Computed values

LiSi2BO6 in #1; r²SCAN; mean atomic volume: 11 Å3/atom [observed: LiSi2BO6 (P21): volume = 11.12 Å³/atom (diffraction)]
Cr2CCl2 in R-3m; r2SCAN+rVV10; mean atomic volume: 15 Å3/atom